{"compound": "C14 YMg2", "space_group": "P63/mmc", "method": "r²SCAN", "V/N [Å^3/atom]": 26.0, "measured": "volume = 25.47 Å³/atom (diffraction)"}
{"compound": "Zn₃S₂Se", "space_group": "P-3m1", "method": "PBEsol", "V/N [Å^3/atom]": 16.6}
{"compound": "Sr₂TiSnO₆", "space_group": "I4/m", "system": "(001) in-plane biaxial strain of -1.2%", "method": "rigid-ion Morse (force field)", "V/N [Å^3/atom]": 12.6}
{"compound": "Mg₂CdZnTe₄", "space_group": "Pm", "method": "PBEsol", "V/N [Å^3/atom]": 32.2}
{"compound": "Cu₃O₂Se", "space_group": "P-6m2", "system": "at 2.5 gigapascals", "method": "PBEsol", "V/N [Å^3/atom]": 13.1}
{"compound": "NbReS₂Se₂", "space_group": "R3m", "method": "PBE+D3(BJ)", "V/N [Å^3/atom]": 18.6}
{"compound": "CdZrN₂", "space_group": "R-3m", "method": "MACE-MPA-0 (machine-learned potential)", "V/N [Å^3/atom]": 13.3}
{"compound": "NaCl-type HfC", "method": "AM05", "V/N [Å^3/atom]": 12.2}
{"compound": "TaRuCoAl", "space_group": "P4mm", "method": "LDA", "V/N [Å^3/atom]": 13.3}
{"compound": "AlWN₂", "space_group": "Imm2", "method": "AM05", "V/N [Å^3/atom]": 9.5}
{"compound": "MnZnTe₂", "space_group": "R-3m", "method": "PBEsol", "V/N [Å^3/atom]": 22.1}
{"compound": "PtPb₄", "space_group": "P4/nbm", "method": "EAM (force field)", "remark": "doubtful: it relaxed to a cell whose proportions differ from the given one's by over 8%", "V/N [Å^3/atom]": 29.1, "measured": "volume = 26.55 Å³/atom (diffraction)"}
{"compound": "NbAlN₂", "space_group": "P-3m1", "system": "(0001) in-plane biaxial strain of +1.2%", "method": "MACE-MPA-0 (machine-learned potential)", "V/N [Å^3/atom]": 10.1}
{"compound": "Si₈C₃Ge₅", "space_group": "Pm", "system": "at 8 gigapascals", "method": "r²SCAN", "V/N [Å^3/atom]": 16.1}
{"compound": "LaAl₂Pb₂", "space_group": "P-3m1", "method": "TPSS", "V/N [Å^3/atom]": 28.5}
{"compound": "WMoS₂Se₂", "space_group": "Pm", "system": "(001) in-plane biaxial strain of -3%", "method": "PBE+D3(BJ)", "V/N [Å^3/atom]": 17.6}
{"compound": "CaCdC₂O₆", "space_group": "R-3", "system": "(10-10) in-plane biaxial strain of +1.5%", "method": "PBEsol", "V/N [Å^3/atom]": 12.0}
{"compound": "Co3RuSi8", "space_group": "Cmmm", "system": "at 4 GPa", "method": "PBE", "V/N [Å^3/atom]": 13.1}
{"compound": "ZrTiSiGe", "space_group": "Pm", "method": "PBEsol", "V/N [Å^3/atom]": 16.5}
{"compound": "BiAlO₃", "space_group": "R3m", "method": "PBEsol", "V/N [Å^3/atom]": 11.1}
{"compound": "RhTe", "space_group": "P6₃mc", "method": "r²SCAN", "V/N [Å^3/atom]": 24.1, "measured": "RhTe (P63/mmc): volume = 19.51 Å³/atom (diffraction)"}
{"compound": "hcp Nb", "space_group": "P63/mmc", "method": "CHGNet 0.3.0 (machine-learned potential)", "remark": "doubtful: it relaxed to a cell whose proportions differ from the given one's by over 8%", "V/N [Å^3/atom]": 18.9, "measured": "Nb (Im-3m): volume = 18.56 Å³/atom (diffraction)"}
{"compound": "hexagonal-diamond Ge", "space_group": "P63/mmc", "method": "PET-MAD-S 1.6 (machine-learned potential)", "V/N [Å^3/atom]": 23.0, "measured": "Ge (Fd-3m): volume = 22.64 Å³/atom (298 K, diffraction)"}
{"compound": "GeC", "space_group": "R-3m", "system": "at 6 gigapascals", "method": "PBE+D3", "V/N [Å^3/atom]": 13.8}
{"compound": "hexagonal MoP", "method": "LDA", "V/N [Å^3/atom]": 13.9, "measured": "volume = 14.35 Å³/atom (diffraction)"}
{"compound": "LuNbO₄", "space_group": "P-4m2", "method": "PET-OMat-S (machine-learned potential)", "V/N [Å^3/atom]": 11.4}
{"compound": "GeSiP₂", "space_group": "Cm", "system": "(010) in-plane biaxial strain of +3%", "method": "PET-OMat-S (machine-learned potential)", "V/N [Å^3/atom]": 17.9}
{"compound": "3C-AlN", "method": "WC", "V/N [Å^3/atom]": 10.6, "measured": "AlN (P63mc): volume = 10.43 Å³/atom (diffraction)"}
{"compound": "Zr₂AgC", "space_group": "P6₃/mmc", "system": "(0001) in-plane biaxial strain of -0.5%", "method": "PBEsol", "V/N [Å^3/atom]": 16.7}
{"compound": "beta-FeB", "space_group": "Pnma", "system": "-1.2% biaxial strain in the (001) plane", "method": "SevenNet-l3i5 (machine-learned potential)", "V/N [Å^3/atom]": 7.9, "measured": "unstrained FeB (Pnma): volume = 8.23 Å³/atom (300 K, diffraction)"}
{"compound": "PdNiGaAg", "space_group": "Cm", "method": "PBE", "V/N [Å^3/atom]": 14.8}
{"compound": "Ba₂ZrPbO₆", "space_group": "P4/mmm", "method": "r²SCAN", "V/N [Å^3/atom]": 15.3}